## B2 SrO
AK13 results
CBM effective mass: 0.61 m_0
observed: SrO (Fm-3m): electron mass 0.77 m_e (polaron, Hall mobility)

## Zn6STe5 in P3m1, trigonal, +3% (10-10) biaxial strain
Stillinger-Weber (force field) results
atomic volume: 27.7 Å3/atom

## ordered Cs0.5Na0.5Br in P4/nmm, tetragonal
PBEsol+D3(BJ) results
lowest zone-centre optic mode frequency (negative when imaginary): 19.52 cm^-1

## Mn3Sr2Sb2O2 in I4/mmm, tetragonal, moments aligned ferromagnetically
HSE results
largest atomic spin magnetic moment: 4.489 μB
observed: Mn3Sr2Sb2O2 (I4/mmm): ordered moment 3.4 μB (for Mn, 4 K, neutron powder diffraction)

## trigonal BaSi2 in P-3m1, +0.8% uniaxial strain along [11-20]
r²SCAN results
mean strain normal to the load axis: -0.225 %

## GaNiSc in P-62m, hexagonal, uniaxial [1-100] strain of +3%, laterally clamped
r²SCAN results
remark: doubtful
mean density of states in a window of roughly ±0.2 eV centred on E_F: 0.716 states/eV per atom
strain energy E_s: 7.223 meV/atom

## Ti2Si2MoC5 in P3m1, trigonal, ordering with P3m1 symmetry, 12% of pairs unlike
revTPSS results
remark: doubtful: it includes the strain energy of another functional's geometry
E − E(P3m1 order, 25% unlike pairs): 13.05 meV/atom

## Pb2SiS4 in P21/m, monoclinic
WC results
CBM effective mass: 0.38 m_0

## ordered ZnGa0.5Al0.5 in C2/m, monoclinic, -1.2% (001) biaxial strain
GGA-PBEsol results
strain energy E_s: 2.479 meV/atom
mean in-plane stress (negative in compression): -2.106 GPa

## ZnPd4La in P-6m2, hexagonal
SevenNet-0 (machine-learned potential) results
Voigt–Reuss–Hill shear modulus: 26.25 GPa
isotropic Young's modulus in the Voigt–Reuss–Hill (VRH) scheme: 73.74 GPa
ΔE (vs. Cmmm phase): 69.09 meV/atom
Voigt-Reuss-Hill Poisson ratio ν_VRH: 0.405
polycrystalline longitudinal sound velocity: 4.207 km/s
transverse wave speed c_T in a polycrystalline solid: 1.684 km/s

## CdPb5SeTe5 in P3m1, trigonal, under biaxial strain of -2.4% in the (0001) plane, other dimensions fixed
GFN1-xTB (tight binding) results
strain energy E_s: 18.53 meV/atom
mean in-plane stress (negative in compression): -4.379 GPa

## MoWRuO8 in Cm, monoclinic, +1.5% (100) biaxial strain
GGA-PBEsol results
mean density of states in a window of roughly ±0.4 eV centred on E_F: 0.247 states/eV per atom
mean in-plane stress (negative in compression): 6.881 GPa

## CrHf4C2N3 in I4mm, tetragonal
MACE-MPA-0 (machine-learned potential) results
remark: not the ground state
enthalpy of formation: -1.23 eV/atom

## Ga4MoVTi in I-4m2, tetragonal
r²SCAN results
atomic volume: 15.2 Å3/atom

## GaZn2AuBa in I4mm, tetragonal
GGA-PBEsol results
remark: without LO-TO splitting
highest-frequency Γ mode without LO–TO splitting: 181 cm^-1

## WZr6Sb2 in P-62m, hexagonal
HSE results
mean density of states in a window of roughly ±0.2 eV centred on E_F: 0.544 states/eV per atom

## ordered GaTe0.25Se0.75 in Cm, monoclinic, uniaxial [010] strain of +2.4%, laterally clamped
PBEsol0 results
calculated energy gap: 1.89 eV

## Na2ThSb2 in P-3m1, +0.75% shear strain between [1-100] and [11-20]
r²SCAN results
remark: doubtful
m_h* (harmonic average over directions): 0.414 m_0

## MgY2Ni9 in R3m
GGA-PBEsol results
atomic volume: 13.3 Å3/atom

## Nb2TiScSi2 in Ima2, orthorhombic
HSE results
enthalpy of formation: -0.67 eV/atom

## Pd8Zr in I4/mmm, tetragonal, P = 4 GPa
GFN1-xTB (tight binding) results
atomic volume: 16.1 Å3/atom

## NbNaS2 in P-6m2, hexagonal, -3% (0001) biaxial strain
GGA-PBEsol results
calculated smallest direct gap: 1.512 eV

## C14H24Si2 in C2/m, monoclinic, P = 2 GPa
rVV10 results
atomic volume: 8.5 Å3/atom
observed: C14H24Si2 (C2/m) at ambient pressure: volume 10.27 Å³/atom (173 K, diffraction)

## scheelite WSrO4 in I41/a, tetragonal, under uniaxial strain of +3% in the [110] direction
DD-RSH-CAM results
calculated smallest direct gap: 7.741 eV

## HfBaSe3 in Amm2, orthorhombic
r²SCAN results
m_h* (harmonic average over directions): 0.483 m_0
median photon energy of the optical transitions: 3.579 eV

## Zn3Pb2MgTe6 in Pmm2, orthorhombic
SCAN results
remark: doubtful: it includes the strain energy of another functional's geometry
enthalpy of formation: -0.40 eV/atom

## 36H-SiC in P3m1
PET-OMAD-S (machine-learned potential) results
atomic volume: 10.4 Å3/atom
observed: volume 10.33 Å³/atom (diffraction)

## Sn4Si2TeSe in P-6m2, hexagonal
r²SCAN results
mean density of states in a window of roughly ±0.2 eV centred on E_F: 0.359 states/eV per atom

## SnBeNa2P2 in P3m1, trigonal, at the lattice parameters of Na2BeGeP2
N12 results
Voigt–Reuss–Hill shear modulus: 27.73 GPa
isotropic Young's modulus in the Voigt–Reuss–Hill (VRH) scheme: 71.85 GPa
elastic constant C11: 154.3 GPa
elastic constant C12: 42.66 GPa
elastic constant C13: 21.79 GPa

## RhIrSc3Ge in I4/mmm, tetragonal
GGA-PBEsol results
enthalpy of formation: -0.90 eV/atom

## ZrSeTe in I212121, orthorhombic, under uniaxial strain of -0.5% in the [010] direction
GGA-PBEsol results
E_onset (α = 10 μm⁻¹): 1.555 eV
reflectivity at 589 nm: 37.92 %
refractive index at a wavelength of 589 nm: 3.747
absorption index k at 589 nm: 1.268
refractive index at a wavelength of 193 nm: 1.482
absorption index k at 193 nm: 1.251

## W3S2Se2Te2 in P3m1, trigonal, ordering with P3m1 symmetry, 4% of pairs unlike
LAK results
remark: doubtful: it includes the strain energy of another functional's geometry
E − E(P3m1 order, 0% unlike pairs): -3.201 meV/atom